First-principles data

HSE06 predicts that lithium strontium germanate (Pc) has a calculated bandgap of 5.31 eV. HSE06 gives Hf2BiNaO6 (Amm2) a calculated bandgap of 4.77 eV. HSEsol predicts that K3Ag3P2 (R-3m) has a calculated bandgap of 1.75 eV. r2SCAN+rVV10 predicts that RbInO2 (R-3m) has a calculated bandgap of 2.81 eV. When K2PdCl4 (P4/mmm) is measured, the optical gap is 1.83 eV (single crystal, 8 K, optical absorption). DD-r2SCANH with spin-orbit coupling predicts that potassium chloropalladite (P4/mmm) has a calculated bandgap of 5.11 eV. HSE06 predicts that Be2CaF6 (C2) has a calculated bandgap of 9.70 eV. r2SCANh gives zirconium(IV) molybdate (C2/c) a calculated bandgap of 4.19 eV. r2SCAN+rVV10 gives Ru2Br3Cl12 (P-1) a calculated bandgap of 0.00 eV. When RbScSe2O6 (P63mc) is measured, the optical gap is 4.9 eV (298 K, UV-vis diffuse reflectance). PBE predicts that RbScSe2O6 (P6_3mc) has a calculated bandgap of 4.17 eV. HSE06 predicts that GaCs2H4I (P2_1/m) has a calculated bandgap of 5.17 eV. r2SCAN+rVV10 gives V2MgO3 (P-3m1) a calculated bandgap of 1.88 eV. PBE predicts that CoCs3I5 (I4/mcm) has a calculated bandgap of 0.99 eV. HSE06 predicts that LuLaS3 (Pnma) has a calculated bandgap of 1.34 eV. r2SCAN gives Ni3O6H4 (C2/m) a calculated bandgap of 0.76 eV. HSE06 predicts that LiKS2O7 (C2) has a calculated bandgap of 7.53 eV. PBE predicts that BaGd3O4N (Cmc21) has a calculated bandgap of 1.78 eV. Measurements on Na3PS4 (P-421c) find a band gap of 4.05 eV (powder, UV-vis diffuse reflectance). GW (G0W0 from r2SCAN) predicts that cubic sodium tetrathiophosphate has a calculated bandgap of 4.45 eV. Experiment gives Ca3N2 (α, anti-bixbyite, Ia-3) a band gap of 1.55 eV. HSE06 predicts that Ca3N2 (R-3c) has a calculated bandgap of 1.72 eV. Experimentally, KClO4 (Pnma) has a band gap of 6.0 eV (approximate value). HSE06 gives cubic KClO4 (F-43m) a calculated bandgap of 7.14 eV. r2SCAN+U predicts that MnK2CsO4 (I-42m) has a calculated bandgap of 2.43 eV. PBE predicts that RuMgPu2 (P4/mmm) has a calculated bandgap of 0.00 eV. r2SCAN gives LiCuFe2S4 (Pc) a calculated bandgap of 0.77 eV. r2SCAN+rVV10 predicts that K2AgVS4 (I-42m) has a calculated bandgap of 1.18 eV. PBE gives RhNaRb2Cl6 (Fm-3m) a calculated bandgap of 1.27 eV. r2SCAN+U+rVV10 predicts that crednerite MnCuO2 has a calculated bandgap of 0.76 eV. r2SCAN predicts that Ti3W2C3N2 (I4/mmm) has a calculated bandgap of 0.00 eV. HSE06 gives AlCeSrO4 (I4mm) a calculated bandgap of 2.87 eV. PBE predicts that InBaLiP2 (P2/m) has a calculated bandgap of 0.49 eV. r2SCAN predicts that Re2La3N6 (I4/mmm) has a calculated bandgap of 0.00 eV. DD-r2SCANH with spin-orbit coupling gives AuCsO (I4/mmm) a calculated bandgap of 3.45 eV. r2SCAN predicts that Rh7Sc8 (Pm-3m) has a calculated bandgap of 0.00 eV. DD-RSH-CAM with spin-orbit coupling gives AgKRbAs (Ama2) a calculated bandgap of 2.21 eV.